Computed values

According to MGGAC, B2AsP (Pmc2_1, orthorhombic) has a calculated electronic band gap of 1.42 eV.

Experiment gives MgGeO3 (Pbca) an optical gap of 5.68 eV (polycrystal, 295 K, diffuse reflectance). At the GW (G₀W₀@r²SCAN) level, post-perovskite magnesium metagermanate shows a calculated electronic band gap of 5.36 eV.

According to r2SCAN meta-GGA, Cu3MgBa2Sb2P2 (Pmm2, orthorhombic) (1/1 SL) has a calculated electronic band gap of 0.00 eV.

At the GW (G₀W₀@r²SCAN) level, Ag4SiGeS2Te4 (Cm, monoclinic) (1/1 SL) shows a calculated electronic band gap of 0.87 eV.